We ran B3LYP on beta-K2SO4 (remark: without LO-TO splitting) and found that its maximum zone-center phonon frequency (no LO-TO splitting) is 1160 cm-1. Experiment gives it a highest zone-centre phonon of 1146 cm⁻¹ (powder, Raman).
We ran rVV10 on zinc-blende CuCl (F-43m) (remark: without LO-TO splitting) and found that its maximum zone-center phonon frequency (no LO-TO splitting) is 137 cm-1. In experiments on it, the highest zone-centre phonon is 166 cm⁻¹ (4.2 K, inelastic neutron scattering).
We ran DFT (PBE) on CaF2 (Fm-3m) (remark: without LO-TO splitting) and found that its maximum zone-center phonon frequency (no LO-TO splitting) is 306 cm-1. Experimentally, CaF2 (Fm-3m) has a highest zone-centre phonon of 320 cm⁻¹ (fluorite, Raman spectroscopy).
We ran optB86b-vdW on Mn3O4 (I41/amd) (remark: without LO-TO splitting) and found that its maximum zone-center phonon frequency (no LO-TO splitting) is 593 cm-1. Measurements on it find a highest zone-centre phonon of 660 cm⁻¹ (tetragonal spinel, single crystal, 300 K, Raman scattering).
When YAG (Al5Y3O12) is calculated with RPBE (remark: without LO-TO splitting), the maximum zone-center phonon frequency (no LO-TO splitting) is 814 cm-1. When Al5Y3O12 (Ia-3d) is measured, the highest zone-centre phonon is 857 cm⁻¹ (garnet, powder, 300 K, Raman spectroscopy).
We ran BEEF-vdW on cubic perovskite CoKF3 (remark: without LO-TO splitting) and found that its maximum zone-center phonon frequency (no LO-TO splitting) is 355 cm-1. When CoKF3 (Pm-3m) is measured, the highest zone-centre phonon is 423 cm⁻¹ (at room temperature, by infrared reflectivity, on a single crystal).
We ran B3LYP on alpha-MoO3 (remark: it relaxed far from the starting structure; without LO-TO splitting) and found that its maximum zone-center phonon frequency (no LO-TO splitting) is 1074 cm-1. When it is measured, the highest zone-centre phonon is 1004 cm⁻¹ (298 K, b_u Mo-O stretch, infrared).
We ran vdW-DF3-opt2 on ZnMn2O4 (I41/amd) (remark: without LO-TO splitting) and found that its maximum zone-center phonon frequency (no LO-TO splitting) is 649 cm-1. When it is measured, the highest zone-centre phonon is 679 cm⁻¹ (tetragonal spinel, ceramic, 300 K, micro-Raman scattering).
We ran BLYP on 3C-SiC (remark: without LO-TO splitting) and found that its maximum zone-center phonon frequency (no LO-TO splitting) is 757 cm-1. In the lab, it shows a highest zone-centre phonon of 797.5 cm⁻¹ (3C (zinc blende), 292 K, FTIR reflectance).
When anatase (TiO2) is calculated with rVV10 (remark: without LO-TO splitting), the maximum zone-center phonon frequency (no LO-TO splitting) is 609 cm-1. In the lab, TiO2 (I41/amd) shows a highest zone-centre phonon of 639 cm⁻¹ (anatase, powder, Raman).
We ran vdW-DF2 on wurtzite CdSe (P63mc) (remark: without LO-TO splitting) and found that its maximum zone-center phonon frequency (no LO-TO splitting) is 161 cm-1.
We ran PET-OMat, harmonic, on a structure that the potential relaxed and DFT didn't on rock-salt LiCl (Fm-3m) (remark: without LO-TO splitting) and found that its maximum zone-center phonon frequency (no LO-TO splitting) is 170 cm-1. As measured, LiCl (Fm-3m) has a highest zone-centre phonon of 201 cm⁻¹ (film, far-infrared transmission).
When scheelite SrWO4 (I41/a) is calculated with r²SCANh (remark: without LO-TO splitting), the maximum zone-center phonon frequency (no LO-TO splitting) is 951 cm-1. As measured, it has a highest zone-centre phonon of 921 cm⁻¹ (room-temperature Raman scattering).
We ran vdW-DF2 on AlB2-type MgB2 (P6/mmm) (remark: without LO-TO splitting) and found that its maximum zone-center phonon frequency (no LO-TO splitting) is 674 cm-1.
When monoclinic Ga2S3 (Cc) is calculated with DFT (PBE) (remark: without LO-TO splitting), the maximum zone-center phonon frequency (no LO-TO splitting) is 383 cm-1. When Ga2S3 (Cc) is measured, the highest zone-centre phonon is 411 cm⁻¹ (powder, infrared spectroscopy).
When tetragonal BiOBr (P4/nmm) is calculated with DFT (r2SCAN) (remark: without LO-TO splitting), the maximum zone-center phonon frequency (no LO-TO splitting) is 476 cm-1.